First-principles data

SnSiO4 (R-3m) by SevenNet-0+D3(BJ) (machine-learned potential) → polycrystalline shear modulus in the Voigt-Reuss-Hill approximation 25.07 GPa, aggregate Young's modulus Y (VRH) 69.43 GPa, elastic modulus C11 133.8 GPa, elastic modulus C12 70.38 GPa, elastic modulus C13 77.50 GPa, elastic modulus C33 208.0 GPa
InSc3AlN5 (R3m) by MACE-MPA-0 (machine-learned potential) → polycrystalline shear modulus in the Voigt-Reuss-Hill approximation 118.9 GPa, aggregate Young's modulus Y (VRH) 297.8 GPa, elastic modulus C11 391.7 GPa, elastic modulus C12 139.3 GPa, elastic modulus C13 91.69 GPa, elastic modulus C33 377.5 GPa
CoCu (Fd-3m, cubic) by PET-OMat-S (machine-learned potential) → polycrystalline shear modulus in the Voigt-Reuss-Hill approximation 70.81 GPa, aggregate Young's modulus Y (VRH) 186.4 GPa, Γ-point frequency of the computational cell's topmost phonon branch 279.1 cm⁻¹, energy difference ΔE with respect to the R-3m ordered configuration -3.282 meV per atom, Poisson's ratio (Voigt–Reuss–Hill average) 0.316, longitudinal wave velocity of the polycrystalline aggregate 5.413 km s⁻¹
ordered Mg0.5Hg0.5S (R3m, rhombohedral) by PET-MAD-S 1.6 (machine-learned potential) → polycrystalline shear modulus in the Voigt-Reuss-Hill approximation 16.20 GPa, aggregate Young's modulus Y (VRH) 44.32 GPa, elastic modulus C11 83.35 GPa, elastic modulus C12 46.37 GPa, elastic modulus C13 39.27 GPa, elastic modulus C33 87.02 GPa
TaZrN2 (P-6, hexagonal) by PET-MAD-S 1.6 (machine-learned potential) → polycrystalline shear modulus in the Voigt-Reuss-Hill approximation 145.1 GPa, aggregate Young's modulus Y (VRH) 362.7 GPa, elastic modulus C11 402.4 GPa, elastic modulus C12 173.4 GPa, elastic modulus C13 125.4 GPa, elastic modulus C33 520.9 GPa
wurtzite ZnS (P63mc, hexagonal) by DFT-LDA → polycrystalline shear modulus in the Voigt-Reuss-Hill approximation 36.72 GPa, aggregate Young's modulus Y (VRH) 96.51 GPa, elastic modulus C11 137.9 GPa, elastic modulus C12 65.91 GPa, elastic modulus C13 51.68 GPa [measured: shear modulus 33.3 GPa (single crystal), Young's modulus 87.3 GPa (single crystal), C11 131.2 GPa, C12 59 GPa (single crystal, ultrasonic), C13 50.9 GPa]
Cs2PdC2 (P-3m1, trigonal) by DFT (PBEsol) → polycrystalline shear modulus in the Voigt-Reuss-Hill approximation 13.09 GPa, aggregate Young's modulus Y (VRH) 34.67 GPa, elastic modulus C11 33.45 GPa, elastic modulus C12 17.97 GPa, elastic modulus C13 10.17 GPa
BaHgAsF (P4/nmm, tetragonal) by DFT (PBEsol) → polycrystalline shear modulus in the Voigt-Reuss-Hill approximation 18.22 GPa, aggregate Young's modulus Y (VRH) 48.78 GPa, elastic modulus C11 101.3 GPa, elastic modulus C12 31.75 GPa, elastic modulus C13 36.51 GPa, elastic modulus C33 56.56 GPa
SbIn (Pm-3m, cubic), with the lattice vectors of RhIn by MACE-MPA-0 (machine-learned potential) → polycrystalline shear modulus in the Voigt-Reuss-Hill approximation 112.9 GPa, aggregate Young's modulus Y (VRH) 309.1 GPa, elastic modulus C11 500.5 GPa, elastic modulus C12 338.4 GPa, elastic modulus C44 141.0 GPa, Poisson's ratio (Voigt–Reuss–Hill average) 0.369 [measured: unstrained SbIn (F-43m): shear modulus 22.1 GPa (isotropic average of measured elastic constants); unstrained SbIn (sphalerite, F-43m): Poisson's ratio 0.27; unstrained SbIn (zincblende, F-43m): Young's modulus 61.9 GPa (isotropic polycrystal average)]
MgBe2Zn3Se6 (P31m) by PET-OMat-S+D3(BJ) (machine-learned potential) → polycrystalline shear modulus in the Voigt-Reuss-Hill approximation 29.72 GPa, aggregate Young's modulus Y (VRH) 77.39 GPa, elastic modulus C11 106.6 GPa, elastic modulus C12 50.57 GPa, elastic modulus C13 37.07 GPa, elastic modulus C33 124.2 GPa
Pt4AuCuSn2 (Amm2, orthorhombic) by PET-OMat-S (machine-learned potential) → polycrystalline shear modulus in the Voigt-Reuss-Hill approximation 30.64 GPa, aggregate Young's modulus Y (VRH) 86.25 GPa, Poisson's ratio (Voigt–Reuss–Hill average) 0.407, longitudinal wave velocity of the polycrystalline aggregate 3.527 km s⁻¹, v_t (polycrystal) 1.394 km s⁻¹, Debye temperature from elastic wave velocities 183.5 K
MoSb (Pm-3m, cubic) by MACE-MPA-0 (machine-learned potential) → polycrystalline shear modulus in the Voigt-Reuss-Hill approximation 83.19 GPa, aggregate Young's modulus Y (VRH) 214.6 GPa, elastic modulus C11 312.7 GPa, elastic modulus C12 98.84 GPa, elastic modulus C44 70.29 GPa, Poisson's ratio (Voigt–Reuss–Hill average) 0.290
Mg2Zn5O7 (Cm, monoclinic) by rigid-ion Morse (force field) → polycrystalline shear modulus in the Voigt-Reuss-Hill approximation 35.55 GPa, aggregate Young's modulus Y (VRH) 98.44 GPa
ordered Ca0.75Sr0.25 (Pm-3m, cubic) by optB88-vdW → polycrystalline shear modulus in the Voigt-Reuss-Hill approximation 6.98 GPa, aggregate Young's modulus Y (VRH) 18.20 GPa, elastic modulus C11 19.80 GPa, elastic modulus C12 13.26 GPa, elastic modulus C44 11.52 GPa, Poisson's ratio (Voigt–Reuss–Hill average) 0.304
NiAgPt2 (R-3m, rhombohedral) by MACE-MPA-0 (machine-learned potential) → polycrystalline shear modulus in the Voigt-Reuss-Hill approximation 62.38 GPa, aggregate Young's modulus Y (VRH) 168.4 GPa, elastic modulus C11 314.2 GPa, elastic modulus C12 158.1 GPa, elastic modulus C13 120.2 GPa, elastic modulus C33 267.6 GPa
SnSi3C2Ge2 (P3m1, trigonal) by PET-OMAD-S (machine-learned potential) → polycrystalline shear modulus in the Voigt-Reuss-Hill approximation 56.19 GPa, aggregate Young's modulus Y (VRH) 143.1 GPa, elastic modulus C11 172.6 GPa, elastic modulus C12 64.64 GPa, elastic modulus C13 60.37 GPa, elastic modulus C33 239.2 GPa